{"compound": "tetragonal Br7Cs3Sn2", "space_group": "I4/mmm, #139", "method": "r2SCAN+rVV10", "m* of holes parallel to the (001) plane [m₀]": 0.10}
{"compound": "triclinic Co3Cu3O16Te2", "space_group": "P1, #1", "method": "r2SCAN+U", "hole mass mh at 5 degrees from [1−10] [m₀]": 1.1, "hole mass mh at 4 degrees from [110] [m₀]": 4.1, "c-axis hole effective mass [m₀]": 39}
{"compound": "CsMnIO6", "space_group": "P312", "method": "r2SCAN", "m* of holes parallel to the (001) plane [m₀]": 34}
{"compound": "C12H16Cl2MnN2O3", "space_group": "P-1", "method": "r2SCAN+rVV10", "m*h,a [m₀]": 9.6}
{"compound": "Na2CaHgF6", "space_group": "R3", "method": "r2SCAN", "m* of holes parallel to the (001) plane [m₀]": 16, "c-axis hole effective mass [m₀]": 8.6}
{"compound": "hexagonal AgKTe", "space_group": "P63/mmc, #194", "method": "r2SCAN+rVV10", "m* of holes parallel to the (001) plane [m₀]": 0.25, "c-axis hole effective mass [m₀]": 3.0}
{"compound": "monoclinic K2Mg2Nb4O13", "space_group": "C2/m, #12", "method": "r2SCAN", "m*h,b [m₀]": 3.0, "effective mass of holes at 2° to the c-axis [m₀]": 11, "hole effective mass mh* at 2° from the (100) normal [m₀]": 36}
{"compound": "Ag7S2BrCl2", "space_group": "Imm2", "method": "r2SCAN", "c-axis hole effective mass [m₀]": 0.60, "m*h,a [m₀]": 2.7}
{"compound": "rhombohedral BiCd3GaO6", "space_group": "R3m, #160", "method": "r2SCAN", "m* of holes parallel to the (001) plane [m₀]": 1.4}
{"compound": "monoclinic Ce2Cs2O5", "space_group": "C2/m, #12", "method": "r2SCAN", "hole effective mass at 8 degrees from the crystallographic a direction [m₀]": 2.0, "m*h,b [m₀]": 6.1, "hole effective mass at 8° from the normal to the ab plane [m₀]": 7.5}
{"compound": "CaZrF6", "space_group": "Cmme", "method": "r2SCAN", "m*h,a [m₀]": 2.1, "c-axis hole effective mass [m₀]": 3.9, "m*h,b [m₀]": 6.3}
{"compound": "C48H20Cl4", "space_group": "P-1", "method": "r2SCAN+rVV10", "hole effective mass at 4 degrees from the crystallographic a direction [m₀]": 6.9, "effective mass of holes at 8° to the c-axis [m₀]": 17, "effective hole mass at 8 degrees from the direction perpendicular to the a–c plane [m₀]": 32}
{"compound": "monoclinic F6O10Pr4Se3", "space_group": "C2/c, #15", "method": "r2SCAN", "hole effective mass mh* at 16° from the (100) normal [m₀]": 2.4, "effective mass of holes at 16° to the c-axis [m₀]": 7.0, "m*h,b [m₀]": 15}
{"compound": "orthorhombic BaF6Te", "space_group": "Fdd2, #43", "method": "r2SCAN", "m*h,b [m₀]": 6.1, "c-axis hole effective mass [m₀]": 14}
{"compound": "tetragonal FeMgO4Ti", "space_group": "P41, #76", "method": "r2SCAN+U", "m* of holes parallel to the (001) plane [m₀]": 38, "c-axis hole effective mass [m₀]": 16}
{"compound": "triclinic C14H36Cd2Cl8N6", "space_group": "P-1, #2", "method": "r2SCAN+rVV10", "hole effective mass at 2 degrees from the crystallographic a direction [m₀]": 4.2, "m*h,b [m₀]": 25}
{"compound": "K2MgH2F2", "space_group": "I4/mmm", "method": "r2SCAN", "m* of holes parallel to the (001) plane [m₀]": 0.96}
{"compound": "monoclinic InSe (indium(II) selenide)", "space_group": "C2/m, #12", "method": "r2SCAN+rVV10", "hole effective mass mh* at 16° from the (100) normal [m₀]": 0.16, "m*h,b [m₀]": 2.8, "effective mass of holes at 16° to the c-axis [m₀]": 3.1, "measured": "InSe (3-layer polytype, R3m): hole mass 0.73 m_e (in the basal plane, photoluminescence of acceptor levels)"}
{"compound": "triclinic C13H7Cl2N2O2", "space_group": "P-1, #2", "method": "r2SCAN+rVV10", "m*h,b [m₀]": 9.3}
{"compound": "rhombohedral K3La3S8U", "space_group": "R-3m, #166", "method": "r2SCAN+rVV10", "m* of holes parallel to the (001) plane [m₀]": 2.2}
{"compound": "monoclinic Mg2NiO3", "space_group": "C2/m, #12", "method": "r2SCAN+U", "m*h,a [m₀]": 3.5, "m*h,b [m₀]": 3.7}
{"compound": "orthorhombic AsCsH2Zn2", "space_group": "Cmcm, #63", "method": "r2SCAN", "m*h,a [m₀]": 0.56, "c-axis hole effective mass [m₀]": 2.0, "m*h,b [m₀]": 27}
{"compound": "trigonal Bi2Cl2SeTe", "space_group": "P3m1, #156", "method": "r2SCAN+rVV10", "m* of holes parallel to the (001) plane [m₀]": 1.1, "c-axis hole effective mass [m₀]": 1.2}
{"compound": "rhombohedral Br6InPb2Tl", "space_group": "R3, #146", "method": "r2SCAN+rVV10", "m* of holes parallel to the (001) plane [m₀]": 2.8, "c-axis hole effective mass [m₀]": 1.8}